DFT results

Compound & Space group & Method & Spin moment per Yb atom [μ_B] & observed \\
\hline
YbAgGe & P-62m & OFR2 & 0.00 & ordered moment 1.62 μB (for Yb, neutron diffraction) \\
zircon-type ytterbium vanadate & - & BLYP & 0.80 & - \\